DFT-r2SCAN predicts that a neutral Ta-on-Pt antisite in Ta4Pt in I4/m (25-atom cell) has a density of states within about 0.4 eV of the Fermi level of 0.738 states/eV per atom.

DFT-PBEsol predicts that monoclinic V5S8 in C2/m (remark: doubtful: the moment doesn't fit the electron count, so bands are partly filled on this k-mesh) has a density of states within about 0.4 eV of the Fermi level of 0.662 states/eV per atom, a spin polarisation near the Fermi level of 18.44 % and a largest spin moment on one atom of 1.361 μB. As measured, it has an ordered moment of 1.5 μB (for V, neutron diffraction).